Zn7Se2Te5 [R3m] | N12 | calculated Eg (direct) 0.718 eV
ilmenite-type CaSnO₃, -2% (0001) biaxial strain | r2SCAN | V/N 13.1 Å3/atom; vs experiment: unstrained CaSnO3 (R-3): volume 13.29 Å³/atom (diffraction)
tetragonal In2 Rh1 [P4/mmm, No. 123] | PET-OMat-S (machine-learned potential) (remark: without LO-TO splitting) | maximum zone-center phonon frequency (no LO-TO splitting) 196 cm⁻¹
Sr2LaYAg2Se6 [Cm], on the lattice of Sr2YLuAg2Se6 | PBEsol (remark: doubtful) | ⟨ε∞⟩ 8.485 | zero-frequency electronic refractive index (directional average) 2.913
orthorhombic Mg2 O3 Zn1 [Pmmm, No. 47] | r2SCAN | formation enthalpy -2.55 eV atom⁻¹
SiBr3 [R-3], at 1 GPa | PBEsol+D3 | calculated VBM–CBM gap 4.05 eV
cubic Si1 W1 [P2₁3, No. 198] | LAK | V/N 14.6 Å3/atom
trigonal O1 Zr2 [P3̄m1, No. 164] | N12 | V/N 15.7 Å3/atom